crystal; space group; case; method; result; experimental value
bcc iron; Im-3m; -; DFT (PBE); "density 8.076 g/cc; mean nearest-neighbour (NN) spacing 2.462 Å; a 2.842 Å; average of the 8 shortest interatomic distances from the Fe site 2.462 Å"; density 7.86 g/cm³ (α (bcc)), a = 2.87 Å (α)
TiLi4S4; I-42m; -; DFT (PBEsol); "density 1.865 g/cc; mean nearest-neighbour (NN) spacing 2.349 Å; a 5.859 Å; cell parameter along the c axis 10.58 Å; average of the 4 shortest interatomic distances from the Li site 2.483 Å"; -
AlPS4 (aluminum thiophosphate); I222; -; PBE+D3(BJ); "density 2.185 g/cc; mean nearest-neighbour (NN) spacing 2.096 Å; a 5.499 Å; b 5.642 Å; cell parameter along the c axis 9.121 Å; minimum Al–neighbor distance d_min 2.259 Å"; -
Zn3CaO4; Amm2; -; DFT (PBE); "density 4.562 g/cc; mean nearest-neighbour (NN) spacing 2.024 Å; a 3.397 Å; b 6.822 Å; cell parameter along the c axis 9.431 Å; average of the 4 shortest interatomic distances from the Ca site 2.186 Å"; -
SnC3O8; C2; -; DFT (PBEsol); "density 4.146 g/cc; mean nearest-neighbour (NN) spacing 1.426 Å; a 5.861 Å; b 5.920 Å; cell parameter along the c axis 6.527 Å; angle between the a and c axes of the conventional cell 90.24 degrees"; -
rock-salt tin monosulfide; Fm-3m; -; DFT (r2SCAN); "density 5.106 g/cc; mean nearest-neighbour (NN) spacing 2.905 Å; a 5.810 Å; average of the 6 shortest interatomic distances from the Sn site 2.905 Å"; "a = 5.8 Å (diffraction); SnS (herzenbergite, Pnma): density 5.2 g/cm³ (from X-ray cell)"
SnNa2TeO6; R-3; -; DFT (PBEsol); "density 5.500 g/cc; a 5.503 Å"; -
pyrochlore lutetium titanate; -; -; DFT (PBEsol); "density 7.468 g/cc; mean nearest-neighbour (NN) spacing 2.004 Å; a 9.973 Å; average of the 8 shortest interatomic distances from the Lu site 2.361 Å"; density 7290 kg/m³, or 7.29 g/cm³, a = 10.011 Å
SnNbPb2O6; P4/mmm; -; DFT (PBEsol); "density 8.857 g/cc; mean nearest-neighbour (NN) spacing 2.182 Å; a 4.077 Å; cell parameter along the c axis 8.144 Å; average of the 6 shortest interatomic distances from the Nb site 2.016 Å"; -
MoW2N3; R32; ordered, space group R32, 58% unlike pairs; DFT (PBEsol); "density 13.99 g/cc; mean nearest-neighbour (NN) spacing 2.170 Å; a 4.924 Å; cell parameter along the c axis 17.15 Å"; -
TaCaO3; Pm-3m; -; DFT (PBEsol); "density 7.048 g/cc; mean nearest-neighbour (NN) spacing 2.159 Å; a 3.987 Å; average of the 12 shortest interatomic distances from the Ca site 2.819 Å"; -
Hg2WO4 (mercurous tungstate); C2/c; -; r²SCAN+rVV10; "density 9.568 g/cc; mean nearest-neighbour (NN) spacing 1.936 Å; a 8.729 Å; b 11.46 Å; cell parameter along the c axis 4.928 Å; angle between the a and c axes of the conventional cell 114.0 degrees"; a = 8.73, b = 11.476, c = 4.932 Å (diffraction cell quoted from ICSD 90085, on the paper's own axes)
CoZn2O3; Cmc21; spins alternating (001) planes; DFT (PBE); "density 5.384 g/cc; mean nearest-neighbour (NN) spacing 1.980 Å"; -
InScO3; P6_3/mmc; -; DFT (PBEsol); "density 5.381 g/cc; mean nearest-neighbour (NN) spacing 2.105 Å; a 3.481 Å; cell parameter along the c axis 12.22 Å; average of the 5 shortest interatomic distances from the In site 2.066 Å"; -
Ga4Au4Se6TeS; Amm2; -; DFT (PBE); "density 4.627 g/cc; mean nearest-neighbour (NN) spacing 2.445 Å; a 6.313 Å; b 11.44 Å; cell parameter along the c axis 16.90 Å; average of the 10 shortest interatomic distances from the Au site 3.255 Å"; -
NaTl-type LiZn; Fd-3m; -; DFT (PBEsol); "density 4.362 g/cc; mean nearest-neighbour (NN) spacing 2.615 Å; a 6.039 Å; average of the 8 shortest interatomic distances from the Zn site 2.615 Å"; a = 6.222 Å (NaTl type (B32))